compound  symmetry  system  functional  remark  result  lab value
ordered AlAs0.5Sb0.5  I-42d  +1.2% biaxial strain parallel to (001)  PET-MAD-S 1.6 (machine-learned potential)  -  directionally averaged lattice thermal conductivity κ_L at 300 K 30.75 W/m-K; κ_lat ⊥ c at 300 K 31.80 W/m-K; lattice thermal conductivity in the c direction at 300 K 28.67 W/m-K; average κ_L at 300 K (isotopically pure) 31.31 W/m-K  -
silver aluminum telluride (AgAlTe2)  I-42d  -  r2SCAN  -  cell volume per atom 30.7 Å³ per atom  volume = 29.31 Å³/atom (diffraction)
AgRbSe  P63/mmc  -  PBEsol  -  incompressibility 32 GPa  -
AlAuF6  R-3  with the lattice vectors of CuAlF6  HSE06  doubtful: a missing or small moment may come from starting with too little spin, or none  theoretical band gap 0.00 eV  -
delafossite silver gallium oxide  R-3m  +1.5% [11-20]/[0001] shear strain  DD-PBE0  -  theoretical lowest direct band-gap energy E_dir 3.524 eV  unstrained AgGaO2 (Pna21): band gap = 2.19 eV (powder)
C2Cr2Nb  R-3m  -  MACE-MPA-0 (machine-learned potential)  without LO-TO splitting  highest optical phonon frequency at Γ 622 cm-1  -
In2AlN3  I-4m2  +1.5% biaxial strain in the (001) plane  PBEsol  -  strain-induced change in total energy 2.921 meV atom⁻¹; direction-averaged in-plane stress σ_ip (positive for tension) 2.387 GPa  -
AlScZr2  P4/mmm  -  PET-OMAD-S (machine-learned potential)  without LO-TO splitting  highest optical phonon frequency at Γ 288 cm-1  -
BaP2Ti  R-3m  with the lattice vectors of BaZrP2  PBEsol  -  wavenumber of the lowest-lying optical phonon at the Brillouin zone centre (negative if imaginary) 91.26 cm-1  -
VW  P4/nmm  -  LDA  -  N(E) within ~0.2 eV of E_F 0.750 states/eV per atom; mean Fermi velocity ⟨v_F⟩ 5.722 10⁵ m/s  -
full-Heusler AuBa2Sb  -  +1.5% biaxial strain parallel to (001)  PBEsol  -  cell volume per atom 34.1 Å³ per atom  -
LaCrO3  R-3c  -  HSE06  not the ground state  cell volume per atom 11.7 Å³ per atom  volume = 11.79 Å³/atom (diffraction)
Br2Ca3ClSb  P4/mmm  -  LDA  doubtful: it includes the strain energy of another functional's geometry  formation enthalpy -1.95 eV/atom  -
InNSn3  Pm-3m  -  LDA (VWN)  -  N(E) within ~0.2 eV of E_F 0.489 states/eV per atom  -
Nb  Im-3m  +1% biaxial strain in the (001) plane  PBEsol  -  cell volume per atom 17.6 Å³ per atom  unstrained Nb (Im-3m): volume = 18.56 Å³/atom (diffraction)
Pb3Sn2Se2Te3  Imm2  -  r2SCAN+rVV10  -  formation enthalpy -0.46 eV/atom  -